KCo$_3$TeO$_8$ in R$\bar{3}$m, non-spin-polarized by r2SCAN+U → crystallographic density D$_x$ 4.23 g/cc
BaAl$_2$O(BO$_3$)$_2$ in R32 by r2SCAN → crystallographic density D$_x$ 3.02 g/cc, energy relative to competing phases 16 meV atom⁻¹, cohesive energy per atom 6.52 eV atom⁻¹
BeGaReO$_6$ in P2$_1$ by r2SCAN+rVV10 → shear modulus G 21.4 GPa, Young's modulus 52.6 GPa
beta-MoSi$_2$ in P6$_4$22 by r2SCAN → volume 13.3 Å³/atom [experiment: MoSi2 (I4/mmm): volume = 13.42 Å³/atom (diffraction)]
RbI in I4/mmm by PBE → volume 81.3 Å³/atom [experiment: RbI (Fm-3m): volume = 49.21 Å³/atom (diffraction)]
TcClF3 in P-4n2 by r2SCAN → net spin moment 0.00 μB/atom
PbBrF in P4/nmm by DD-RSH-CAM with spin-orbit coupling → theoretical band gap 3.87 eV
YNi in I4$_1$/amd by r2SCAN → bulk modulus B 80 GPa
Rb4BaS3 in Imm2 by r2SCAN → net spin moment 0.00 μB/atom
RhGaAl in C222$_1$ by r2SCAN → crystallographic density D$_x$ 7.06 g/cc, energy relative to competing phases 125 meV atom⁻¹, cohesive energy per atom 4.61 eV atom⁻¹, Fermi-level density of states 0.25 per eV per atom
Ba2CeO4 in Pbam by r2SCAN → E$_f$ -3.25 eV atom⁻¹
Ti5P3H in P63/mcm by r2SCAN → E$_f$ -1.13 eV atom⁻¹
TlMgCl$_3$ in Pnma by HSE06 → theoretical band gap 3.69 eV
MnCu$_4$P$_2$ in P4$_2$/mnm by r2SCAN+rVV10 → volume 13.2 Å³/atom
CsNiInF$_6$ in Imma by r2SCAN+U → net spin moment 0.00 μB/atom
Sc$_2$Co$_3$Sb$_2$ in R3m by PBE → net spin moment 0.15 μB/atom